Calculated properties

GGA-PBE run on RuNbO4 (space group P21/c, No. 14) finished: energy of formation = -1.85 eV per atom
rev-vdW-DF2 run on SnWTe4 (space group P-6m2) finished: density = 7.957 g/cm³, mean distance to the nearest neighbour = 2.921 Å, lattice constant a = 3.621 Å, lattice constant c = 14.94 Å, mean distance from the Sn site to its 6 nearest neighbours = 3.086 Å
GGA-PBE run on PbZn3S4 (space group R3m, No. 160) finished: hole mass (harmonic mean over directions) = 0.997 m_e
PBE+U run on zirconium titanate (space group P21/c, No. 14) finished: calculated smallest direct gap = 2.496 eV [experiment: ZrTiO4 (alloy, Pbcn): band gap = 3.65 eV (diffuse reflectance at room temperature)]
GGA-PBEsol run on CsSb2Se4 (space group P-1, No. 2), +3% biaxial strain in the (001) plane, other dimensions held finished: mean electron mass = 0.53 electron masses
DFT-LDA run on SrAl2TiO6 (space group I-42m) finished: mean electron mass = 1.26 electron masses
GGA-PBEsol run on InAlPSb (space group Pmm2, No. 25), -1.2% uniaxial strain along [001] finished: longest distance from Al to its first shell of neighbours = 2.631 Å, mean transverse strain = 0.413 %
GGA-PBEsol run on wurtzite cadmium monosulfide (space group P63mc, No. 186) finished: volume = 24.9 Å³ per atom [experiment: volume = 25.12 Å³/atom (diffraction)]
GGA-PBE run on WMo (space group Cmme, No. 67), -1.5% biaxial strain in the (001) plane finished: volume = 15.8 Å³ per atom
GGA-PBE run on SrPbHf2O6 (space group Pmm2, No. 25) finished: density = 8.634 g/cm³, mean distance to the nearest neighbour = 2.168 Å, lattice constant a = 4.141 Å, lattice constant b = 8.300 Å, lattice constant c = 4.185 Å, mean distance from the Hf site to its 5 nearest neighbours = 2.068 Å
MACE-MPA-0 (machine-learned potential) run on VMo2CrN4 (space group P-6m2) finished: bulk modulus = 381 GPa
DFT-LDA run on BiFe2AlO6 (space group R3, No. 146), +2.4% shear strain between [1-100] and [0001] finished: largest spin moment on one atom = 3.881 μB
DFT-LDA run on Sn5Si3 (space group P1, No. 1), -2.4% biaxial strain in the (001) plane finished: volume = 24.2 Å³ per atom
GGA-PBE run on yttrium orthoscandate (space group P3m1, No. 156) finished: calculated band gap = 3.66 eV [experiment: YScO3 (amorphous): band gap = 6.0 eV (film)]
BLYP run on SrPbPI (space group Pmm2, No. 25) (remark: doubtful: the gap is so narrow that the bands may be crossed or inverted) finished: calculated band gap = 0.10 eV
r²SCAN run on Co5Al3O9F (space group Pm) finished: largest spin moment on one atom = 2.700 μB
r²SCAN run on rhombohedral perovskite lanthanum gallium oxide, -0.75% biaxial strain in the (0001) plane finished: calculated band gap = 4.63 eV [experiment: unstrained LaGaO3 (Pnma): band gap = 4.4 eV]
GGA-PBEsol run on Ta3V3B8 (space group Cm, No. 8) finished: density of states within about 0.4 eV of the Fermi level = 0.344 states/eV per atom
GGA-PBE run on CdCoBr4, 2D slab, -1% biaxial strain in its plane finished: work function = 6.07 eV
EAM (force field) run on Ta2WCo9 (space group R3m, No. 160), +0.75% uniaxial strain along [11-20] finished: energy relative to the unstrained cell = 0.188 meV/atom, uniaxial stress, positive in tension = 0.807 GPa
MACE-MPA-0 (machine-learned potential) run on Al5BAs6 (space group P3m1, No. 156) finished: energy of formation = -0.28 eV per atom
PBE+U run on Sr4Y2Ni2O9 (space group Fmmm, No. 69) finished: largest spin moment on one atom = 1.620 μB
optB86b-vdW run on Ca4NSbBr2 (space group I-4m2, No. 119), at 1 GPa (remark: doubtful) finished: hole mass (harmonic mean over directions) = 0.876 m_e
GGA-PBEsol run on Au3Si (space group Fm-3m, No. 225) finished: volume = 17.0 Å³ per atom